Computed values

Experiment gives Cs2O (R-3m) a volume of 33.10 Å³/atom (diffraction). Calculations on rhombohedral Cs$_{2}$O (space group R$\bar{3}$m, rhombohedral) with GGA-PBE yield a cell volume per atom of 39.7 Å³/atom. Calculations on orthorhombic Cu$_{3}$Mg$_{2}$Gd$_{4}$ (space group Cmmm, orthorhombic) with r²SCAN yield a maximum local moment m$_{max}$ of 7.20 Bohr magnetons, a saturation magnetic polarisation J$_{s}$ of 0.00 T, an abs((N_↑ − N_↓)/(N_↑ + N_↓)) at E$_{F}$ of 9 % and an energy gain of the FM state over the most stable alternative spin configuration of -5 meV per magnetic atom. With r2SCAN+U+rVV10, we obtain for scacchite (MnCl2) (space group R-3m) a magnetic moment per atom of 0.00 μB per atom. With HSE06, we obtain for orthorhombic UMnO$_{4}$ (space group Imma, orthorhombic) a theoretical minimum direct energy gap of 1.47 eV. Measurements on ZnSiP2 (I-42d) find a density of 3.39 g/cm³ (X-ray). Measurements on ZnSiP2 (chalcopyrite, I-42d) find a smallest direct gap of 2.98 eV (A transition, pseudodirect material). With HSEsol, we obtain for tetragonal ZnSiP$_{2}$ (space group P$\bar{4}$m2, tetragonal) a theoretical minimum direct energy gap of 1.39 eV, a calculated density of 3.46 g/cm³ and an energy relative to competing phases of 49 meV per atom. With r2SCAN+rVV10, we obtain for half-Heusler FeTaSb a calculated density of 11.61 g/cm³, an energy relative to competing phases of -59 meV per atom and an E$_{coh}$ of 5.56 eV/atom. With RPBE against the same mixture, we obtain for hexagonal CuCaAs (space group P6$_{3}$/mmc, hexagonal) (compare: mixture) an E$_{RPBE}$(compound) − E$_{RPBE}$(competing-phase mixture) of -85 meV per atom. Calculations on Mn2Cr4SeS7 (space group R3m) with r²SCAN yield a cell volume per atom of 18.8 Å³/atom.